Simulation summary

Experimentally, SiO2 (C2221) has a volume of 15.08 Å³/atom (diffraction). According to non-SCC DFTB (tight binding), SiO2 (C2221) has a volume per atom of 13.9 A^3/atom.
According to PET-OMAD-S+D3(BJ) (machine-learned potential), ordered Mg0.5Cd0.5Se0.25Te0.75 (No. 42) has a volume per atom of 30.8 A^3/atom.